Calculated properties

compound  space group  system  theory  volume [Å3/atom]  measured
Al1 Co1 Pt1 Ti1  Pmmm, orthorhombic  -1.6% biaxial strain in the (001) plane  DFT (PBE)  13.9  -
MgSnO3  R3m  -2% biaxial strain in the (0001) plane  rev-vdW-DF2  13.7  -
Fe2PdNi  P4/mmm  -  DFT (PBEsol)  12.3  -
Ta2O5  C2/m  started as C2  DFT-LDA  13.1  Ta2O5 (Pmmm): volume = 12.73 Å³/atom (diffraction)
PbZrO3  Amm2  -  PET-MAD-S 1.6 (machine-learned potential)  14.6  volume = 14.36 Å³/atom (diffraction)
InGaPAs  Pmm2  -  PET-OMat-S (machine-learned potential)  25.1  -
Ga3PAs2  Cm  Imm2 order  DFT (PBEsol)  21.8  -
Al1 As3 Ga2  Imm2, orthorhombic  -  PET-OMAD-S+D3(BJ) (machine-learned potential)  22.1  -
Mo1 Ta1 W1  Amm2, orthorhombic  -  r2SCAN meta-GGA  16.5  -
B3 aluminum arsenide  -  -2% biaxial strain in the (001) plane  LAK  23.0  unstrained AlAs (F-43m): volume = 22.67 Å³/atom (diffraction)
Al2O3 (alumina)  R3m, rhombohedral  -  DFT (PBE)  9.3  Al2O3 (R-3c): volume = 8.50 Å³/atom (diffraction)
Mo1 N2 Ta1  Imm2, orthorhombic  -  DFT (PBEsol)  10.3  -
C1 Mo1 W1  Pnc2, orthorhombic  +1% uniaxial strain along [100]  MACE-MPA-0 (machine-learned potential)  12.6  -
TiSSe  P-3m1  -  PBE+D3(BJ)  19.7  -
cubic ZrO2  Fm-3m  -  DFT (PBEsol)  10.8  volume = 10.99 Å³/atom (diffraction)
Rb4CaNi3F12  R-3m  -  PBE+U  16.3  -